The (11-20) surface of Ga2CO in P3m1 (9.9 Å film) was studied in PBE+D3 (remark: doubtful), where its average DOS within approximately ±0.2 eV of the Fermi level equals 0.076 states/eV per atom. In6As3Sb2P in No. 157 was studied in DFT-PBEsol, where its K_0 equals 52 GPa. Within DFT (LDA), ordered Ga0.75Al0.25As(11-20) in No. 156 (4.0 Å film) is found to have a computed E_g (direct) of 1.891 eV. Experimentally, Ga0.75Al0.25As (alloy, F-43m) has a band gap of 1.81 eV (film, 300 K, direct, reflectivity). Within DFT (LDA), TmZn in Pm-3m is found to have a net magnetic moment μ of 0.6 μB per atom. Bi3SbSeTe5 in No. 8 was studied in optB88-vdW (remark: doubtful: it includes the strain energy of another functional's geometry), where its heat of formation equals -0.2 eV/atom. Within B3LYP, Sb_Hg in stannite-type Cu2HgSiTe4 (1 in 4) is found to have a computed electronic gap between occupied and empty levels of 0.000 eV. TaNbO4 in Pmmm was studied in DFT-PBEsol, where its V/N equals 12 Å^3/atom. A (100)-oriented surface of HfO2 (hafnium oxide) in No. 137 (7.2 Å film) was studied in DFT-PBE, where its computed E_g (direct) equals 3.870 eV. Measurements on bulk HfO2 (monoclinic, P21/c) find a smallest direct gap of 5.61 eV (powder, 300 K, diffuse reflectance). Within SevenNet-l3i5+D3(BJ) (machine-learned potential), V_N^0 (site 1 of 8) in ordered In0.125Ga0.125Al0.75N in No. 6 (32-atom cell, from the pure elements) is found to have a defect formation energy of 4.7 eV. Within optB88-vdW, Sb_Hg in jacutingaite (Pt2HgSe3) (25% Sb) is found to have an average DOS within approximately ±0.4 eV of the Fermi level of 0.220 states/eV per atom. Within BLYP, B1 CdO (remark: doubtful: it includes the strain energy of another functional's geometry) is found to have a heat of formation of -1.0 eV/atom. Experimentally, it has a formation enthalpy of -258.2 kJ/mol (monteponite). Within MACE-MPA-0+D3(BJ) (machine-learned potential), ordered KSnAs0.5Sb0.5 in No. 156 is found to have a K_0 of 30 GPa. The (110) surface of monoclinic Cr3Se4 in C2/m (7.0 Å film) was studied in RPBE (remark: doubtful: it includes the strain energy of another functional's geometry), where its surface energy σ equals 0.5 J/m^2. Within DFT-PBE, ordered RuGe0.5Si0.5(001) in No. 4 (4.8 Å film) (remark: doubtful: it includes the strain energy of another functional's geometry) is found to have a surface energy σ of 1.9 J/m^2. Zn2BVAs4(100) in No. 82 (13.4 Å film) was studied in PW91 (remark: doubtful: it includes the strain energy of another functional's geometry), where its surface energy σ equals 1.0 J/m^2. Within DFT-PBE, a film with its surfaces parallel to the (11-20) planes of SrGe2 (strontium germanide) (about 8 Å thick, with La for the outermost Sr) is found to have an average DOS within approximately ±0.2 eV of the Fermi level of 0.556 states/eV per atom. Within DFT-PBE, MnHgSe2 (manganese mercury selenide) in No. 8 is found to have a lattice parameter a of 7.353 Å, a unit cell dimension b of 4.307 Å and a c-axis lattice parameter of 7.380 Å. TiBrCl(100) in No. 129 (6.9 Å film) was studied in DFT-HSE06, where its computed bandgap equals 3.0 eV. Within DFT-PBE, TlSbTe2(11-20) in No. 166 (6.7 Å film) is found to have a workfunction of 4.3 eV. Al2NP in P3m1 was studied in PET-MAD-S 1.6+D3(BJ) (machine-learned potential), where its V/N equals 15 Å^3/atom. A film with its surfaces parallel to the (100) planes of intermetallic RhCo (about 8 Å thick ({0001} on the underlying hexagonal axes), with Ni for the outermost Co) was studied in DFT-PBE, where its average DOS within approximately ±0.2 eV of the Fermi level equals 1.458 states/eV per atom, its spin polarization around the Fermi energy equals -12.90 % and its maximum local spin moment equals 1.924 μB. Within DFT-PBE, Pd_Ni in intermetallic NiAl3 in No. 65 (25% Pd) is found to have an average DOS within approximately ±0.4 eV of the Fermi level of 0.393 states/eV per atom. Within DFT-PBE, an atomically thin sheet of 2H-CdI2 (4 layers) is found to have an electron affinity χ of 3.9 eV. Within DFT-PBE, the (11-20) surface of ZnGeN2 in R3m (9.7 Å film) is found to have a surface energy σ of 1.1 J/m^2.